Computed values

* CaCuIn5 (P4/mmm): r2SCAN phonon-limited resistivity at 300 K 16 μΩ cm
* AuCu₆Si (P-6m2, hexagonal): r2SCAN phonon-limited resistivity at 300 K 9 μΩ cm
* CaNiCu (Imma, orthorhombic): PBEsol phonon-limited resistivity at 300 K 14 μΩ cm
* TiGeSi (Cmmm, orthorhombic), using the WGeSi cell parameters: PBEsol phonon-limited resistivity at 300 K 26 μΩ cm
* B1 hafnium nitride, sheared by +1.8% between the [110] and [001] axes: r2SCAN phonon-limited resistivity at 300 K 16 μΩ cm; vs measured: unstrained HfN (fcc, Fm-3m): resistivity = 33 μΩ cm
* IrNiCu₂ (P4mm, tetragonal): r2SCAN phonon-limited resistivity at 300 K 19 μΩ cm
* CdSc₂O (R3m, rhombohedral), using the MgSc₂O cell parameters: r2SCAN phonon-limited resistivity at 300 K 61 μΩ cm
* Hf₄CN (I-4m2, tetragonal): r2SCAN phonon-limited resistivity at 300 K 29 μΩ cm
* ZrVB₄ (P6/mmm, hexagonal): r2SCAN phonon-limited resistivity at 300 K 9 μΩ cm
* CaY₃ (P-6m2, hexagonal): r2SCAN (remark: doubtful) phonon-limited resistivity at 300 K 227 μΩ cm
* Y₂IrNi₃ (R-3m, rhombohedral): PBEsol phonon-limited resistivity at 300 K 39 μΩ cm
* Ti6PtPd (Pm-3): PBEsol phonon-limited resistivity at 300 K 71 μΩ cm
* ordered Hf₀.₂₅Ti₀.₅Zr₀.₂₅N (P3m1, trigonal): PBEsol phonon-limited resistivity at 300 K 19 μΩ cm
* TaTiPd2Cu2Al2 (P-4m2): r2SCAN phonon-limited resistivity at 300 K 34 μΩ cm
* Ta2RuAl3 (R-3m), on the lattice of Hf2RuAl3: PBEsol phonon-limited resistivity at 300 K 83 μΩ cm
* TiAlB₄ (P6/mmm, hexagonal), SL with (m, n) = (1, 1): PBEsol phonon-limited resistivity at 300 K 11 μΩ cm
* MoTaAlC (P-6m2, hexagonal): r2SCAN phonon-limited resistivity at 300 K 24 μΩ cm
* modified-fluorite ruthenium dioxide: PBEsol phonon-limited resistivity at 300 K 19 μΩ cm; vs measured: RuO2 (rutile, P42/mnm): resistivity = 35 μΩ cm (single crystal, 295 K)
* Zr2AgAl (I4/mmm), on the lattice of Zr2ZnAl: PBEsol phonon-limited resistivity at 300 K 22 μΩ cm
* CuIn (P-1, triclinic), using the AuIn cell parameters: PBEsol phonon-limited resistivity at 300 K 18 μΩ cm
* Hf₃MoRu₂ (P4/mmm, tetragonal): PBEsol phonon-limited resistivity at 300 K 12 μΩ cm
* Sc₃Ru₂Pt (Cmmm, orthorhombic), using the Sc₃Ru₂Ni cell parameters: PBEsol phonon-limited resistivity at 300 K 5 μΩ cm
* SrAgZnGa (R3m), on the lattice of SrPdZnGa: PBEsol phonon-limited resistivity at 300 K 27 μΩ cm
* ZrPdIn₂ (P4/mmm, tetragonal): r2SCAN phonon-limited resistivity at 300 K 14 μΩ cm
* Y₃InO (Pm-3m, cubic): r2SCAN phonon-limited resistivity at 300 K 31 μΩ cm
* MgIrRhAl (F-43m): r2SCAN phonon-limited resistivity at 300 K 2 μΩ cm
* IrZn₂Ge (P6₃/mmc, hexagonal): PBEsol phonon-limited resistivity at 300 K 19 μΩ cm
* BaAuGaSn₂ (I4mm, tetragonal): r2SCAN phonon-limited resistivity at 300 K 20 μΩ cm
* BaRu₂Sb₂ (I4/mmm, tetragonal): r2SCAN phonon-limited resistivity at 300 K 33 μΩ cm
* Ca₂ScAg₃ (P4/mmm, tetragonal): PBEsol phonon-limited resistivity at 300 K 16 μΩ cm
* NbRh2 (P63/mmc): PBEsol phonon-limited resistivity at 300 K 66 μΩ cm
* ZrVNb₂N₄ (P3m1, trigonal): PBEsol phonon-limited resistivity at 300 K 29 μΩ cm